Calculated properties

* ZrTaF6 (I4/mmm): GGA-PBEsol volume 17.6 Å³ per atom
* Co3Ni5Ge2Si2 (P3m1): PET-OMat-S (machine-learned potential) elastic constant C44 48.36 GPa, Poisson's ratio (Hill average) 0.380, longitudinal speed of sound in a polycrystal 5.664 km/s, transverse speed of sound in a polycrystal 2.489 km/s, elastic Debye temperature 373.1 K
* ZrSnS2Se2, 2D sheet: GGA-PBEsol (remark: doubtful) work function 6.06 eV
* Ta3MoO6 (R3): r²SCAN formation energy -2.19 eV per atom
* CuPt-ordered Ga2PAs (R3m): DFT-LDA energy relative to the P3m1 order with 17% unlike pairs 0.224 meV/atom
* Ga4AlP2Sb3 (R3m): GGA-PBE volume 26.8 Å³ per atom
* TiW4Ru5 (P4/mmm), (001)-plane biaxial strain: +1.6%: r²SCAN volume 15.0 Å³ per atom
* NiCu2Al2 (R3m): GGA-PBEsol lattice constant a 2.684 Å, lattice constant c 30.16 Å, density 6.346 g/cm³, mean distance to the nearest neighbour 2.505 Å
* cubic potassium metaaluminate: HSE calculated band gap 4.54 eV
* Ba3SrZr2O8 (Amm2): r²SCAN volume 16.6 Å³ per atom
* B1 common salt, external pressure of 2 GPa: GW (G0W0@PBE) calculated smallest direct gap 8.399 eV [expt.: NaCl (NaCl structure, Fm-3m) at ambient pressure: band gap = 8.6 eV]
* Sb2STe2 (C2/m), applied [010]–[100] shear of +0.75%: PBE+D3(BJ) mean distance to the nearest neighbour 2.819 Å, shortest distance from Sb to its first shell of neighbours 2.641 Å, longest distance from Sb to its first shell of neighbours 3.158 Å
* Ta2As3P (Cm), +2% [001] uniaxial strain: GGA-PBE energy relative to the unstrained cell 5.104 meV/atom, uniaxial stress, positive in tension 4.571 GPa
* Ga5NP2As2 (R3m): GGA-PBE volume 20.1 Å³ per atom
* WSnS4 (P-6m2): PBE+D3(BJ) density 6.122 g/cm³, mean distance to the nearest neighbour 2.499 Å, lattice constant a 3.359 Å, lattice constant c 11.96 Å, mean distance from the Sn site to its 6 nearest neighbours 2.542 Å
* SbB7N8 (Imm2): GFN1-xTB (tight binding) density of states within about 0.4 eV of the Fermi level 0.175 states/eV per atom
* Zn3S2Se (P3m1), at 6 GPa: PW91 hole mass (harmonic mean over directions) 0.331 m_e
* AlB2P3 (Fmm2): DFT-LDA formation energy 0.16 eV per atom
* cubic argentous oxide (Pn-3m): RPBE (remark: without LO-TO splitting) highest zone-center phonon frequency 477 cm⁻¹ [expt.: highest zone-centre phonon = 540 cm⁻¹ (powder, 300 K, far-infrared absorption)]
* cubic zirconium(III) nitride: r²SCAN volume 12.1 Å³ per atom [expt.: volume = 11.99 Å³/atom (diffraction)]
* LaFeTe3 (Pm-3m): GGA-PBE density 6.697 g/cm³, mean distance to the nearest neighbour 2.833 Å, lattice constant a 5.232 Å, mean distance from the Te site to its 2 nearest neighbours 2.616 Å
* GeSiS4 (I-4), +3.6% uniaxial strain along [110]: WC volume 23.1 Å³ per atom
* CaMg2Sb2 (P-3m1), +1% [11-20] uniaxial strain, lateral dimensions fixed: PET-OMAD-S+D3(BJ) (machine-learned potential) energy relative to the unstrained cell 0.704 meV/atom, uniaxial stress, positive in tension 0.855 GPa
* ZrSe3, sheet, +1.6% biaxial strain in its plane: GGA-PBEsol mean distance to the nearest neighbour 2.551 Å, height between the outermost atoms 6.081 Å, shortest distance from Zr to its first shell of neighbours 2.732 Å, longest distance from Zr to its first shell of neighbours 2.875 Å
* AlB4N3As2 (Cm): DFT-LDA (remark: doubtful) mean electron effective mass 0.55 electron masses
* CoPtAgAl (P4mm): vdW-DF-C09 density of states within about 0.2 eV of the Fermi level 0.950 states/eV per atom, mean Fermi velocity 2.669 10⁵ m/s, spin polarisation near the Fermi level -55.71 %, largest spin moment on one atom 0.999 μB
* cementite (triiron carbide) (Pnma), +2% [001] uniaxial strain, lateral dimensions fixed: SevenNet-0 (machine-learned potential) energy relative to the unstrained cell 2.652 meV/atom, uniaxial stress, positive in tension 4.425 GPa
* boric oxide (R-3c), (0001)-plane biaxial strain: +3%: r²SCAN mean electron effective mass 0.62 electron masses
* Sn3As2 (Pn-3m), at 0.5 GPa: GGA-PBEsol volume 29.6 Å³ per atom
* YbSnWO6 (P4mm): r²SCAN (remark: doubtful: it includes the strain energy of another functional's geometry) formation energy -2.50 eV per atom
* YHF (F-43m): DFT-LDA calculated band gap 0.00 eV
* sodium metaniobate (R3c): GGA-PBE formation energy -2.52 eV per atom [expt.: NaNbO3 (orthorhombic, Pbcm): formation enthalpy = -1287 kJ/mol (298 K)]